{"formula": "trigonal CdMgTe2", "sg": "P3m1", "case": "+1.6% biaxial strain parallel to (0001), zero out-of-plane strain", "xc": "GLLB-SC", "hole effective mass (harmonic mean over directions) [m₀]": 0.337}
{"formula": "HfSn2SiO8", "sg": "Pmmm", "case": "+2% biaxial strain in the (001) plane, other dimensions held", "xc": "DFT (PBE)", "electron effective mass m* [m₀]": 0.25}
{"formula": "trigonal SeTeZn2", "sg": "P3m1", "xc": "PBE0", "computed lowest direct bandgap [eV]": 1.835, "experiment": "ZnSe0.5Te0.5 (alloy, F-43m): band gap 2.12 eV"}
{"formula": "hexagonal tungsten mononitride", "sg": "P6_3/mmc", "case": "biaxial ε_∥ = +1.5%, (0001) plane", "xc": "DFT (PBEsol)", "volume [Å³/atom]": 10.2, "experiment": "unstrained WN (P-6m2): volume 10.23 Å³/atom (diffraction)"}
{"formula": "monoclinic Li2NbO6Ta", "sg": "C2", "case": "+1% strain along the [010] axis, no transverse cell relaxation", "xc": "HSE06@PBE", "computed lowest direct bandgap [eV]": 5.866}
{"formula": "LaYO3", "sg": "Cm", "case": "-1% biaxial strain in the (001) plane", "xc": "DFT-LDA", "volume [Å³/atom]": 14.5}
{"formula": "Ta2Nb2CN3", "sg": "I4/mmm", "case": "at 10 GPa", "xc": "DFT (PBEsol)", "mean density of states in a window of roughly ±0.2 eV centred on E_F [states/eV per atom]": 0.429}
{"formula": "tetragonal NbO6Sr2Ti", "sg": "P4/mmm", "xc": "DFT (PBE)", "a [Å]": 4.007, "c [Å]": 8.007, "ρ [g/cm³]": 5.322, "mean nearest-neighbour distance [Å]": 2.149, "minimum distance from Sr to its nearest neighbors [Å]": 2.746, "first-shell Sr bond distance (max.) [Å]": 2.921}
{"formula": "hexagonal zinc telluride", "sg": "P6_3mc", "xc": "DFT-LDA", "volume [Å³/atom]": 26.6, "experiment": "ZnTe (F-43m): volume 28.08 Å³/atom (diffraction)"}
{"formula": "hexagonal LiPd", "sg": "P-6m2", "case": "biaxial ε_∥ = +3%, (10-10) plane", "xc": "DFT (PBE)", "mean density of states in a window of roughly ±0.2 eV centred on E_F [states/eV per atom]": 0.345, "average Fermi velocity [10⁵ m/s]": 7.151, "strain energy E_s [meV atom⁻¹]": 9.469, "mean in-plane stress σ_∥ (positive = tensile) [GPa]": 3.553}
{"formula": "ZrTi2Mo2N5", "sg": "C2/m", "xc": "DFT (PBE)", "a [Å]": 9.811, "length of lattice vector b [Å]": 4.319, "c [Å]": 6.879, "ρ [g/cm³]": 7.145, "mean nearest-neighbour distance [Å]": 2.086, "β (conventional cell) [degrees]": 134.3}
{"formula": "rhombohedral Al3O6Y", "sg": "R3", "case": "+2.4% strain along the [0001] axis, no transverse cell relaxation", "xc": "HSE06@PBE", "computed lowest direct bandgap [eV]": 6.972}
{"formula": "trigonal C3PbSn2", "sg": "P3m1", "case": "-1% strain applied along the [0001] axis", "xc": "PBE+D3", "volume [Å³/atom]": 17.0}
{"formula": "orthorhombic AsPSnZn", "sg": "I2_12_12_1", "case": "biaxial ε_∥ = -3%, (001) plane", "xc": "DFT (PBE)", "computed energy gap [eV]": 0.17}
{"formula": "rhombohedral GeN8Si5", "sg": "R-3m", "case": "biaxial ε_∥ = -2%, (0001) plane", "xc": "PET-OMat-S (machine-learned potential)", "volume [Å³/atom]": 8.4}
{"formula": "tetragonal lanthanum niobate", "sg": "P-4m2", "case": "lattice parameters set to YNbO4 values", "xc": "DFT (PBE)", "computed energy gap [eV]": 1.26, "experiment": "unstrained LaNbO4 (monoclinic fergusonite, C2/c): band gap 4.35 eV (powder, UV-vis diffuse reflectance)"}
{"formula": "beta-magnesium dichloride", "sg": "P-3m1", "case": "+1.5% biaxial strain parallel to (0001), zero out-of-plane strain", "xc": "PBEsol+D3(BJ)", "remark": "without LO-TO splitting", "ω_max(Γ) [cm^-1]": 362}
{"formula": "monoclinic Li4N4NbSc", "sg": "P2/m", "case": "lattice parameters set to Li4YNbN4 values", "xc": "DFT (PBEsol)", "hole effective mass (harmonic mean over directions) [m₀]": 0.469}
{"formula": "monoclinic Mg10SSe8Te", "sg": "Cm", "xc": "PET-MAD-S 1.6 (machine-learned potential)", "frequency of the lowest Γ-point optical mode (negative values denote imaginary frequencies) [cm^-1]": 46.08}
{"formula": "rhombohedral Pb2SeTe", "sg": "R-3m", "xc": "PBE0@PBE", "computed energy gap [eV]": 1.32, "experiment": "PbSe0.5Te0.5 (alloy, Fm-3m): band gap 0.3 eV (300 K, optical gap)"}
{"formula": "zinc-blende AlAs", "sg": "F-43m", "case": "+1.5% biaxial strain in the (001) plane", "xc": "GFN1-xTB (tight binding)", "strain energy E_s [meV atom⁻¹]": 2.111, "mean in-plane stress σ_∥ (positive = tensile) [GPa]": 1.033}
{"formula": "monoclinic B4CoFe3", "sg": "Pm", "xc": "MACE-MPA-0 (machine-learned potential)", "E_f [eV/atom]": -0.38}
{"formula": "rhombohedral Na2O3S3V2", "sg": "R3m", "xc": "DFT (PBE)", "E_f [eV/atom]": -1.38}
{"formula": "rhombohedral CoCu2Ni2", "sg": "R3m", "case": "biaxial ε_∥ = -1.5%, (0001) plane", "xc": "MACE-MPA-0 (machine-learned potential)", "strain energy E_s [meV atom⁻¹]": 6.285, "mean in-plane stress σ_∥ (positive = tensile) [GPa]": -6.201}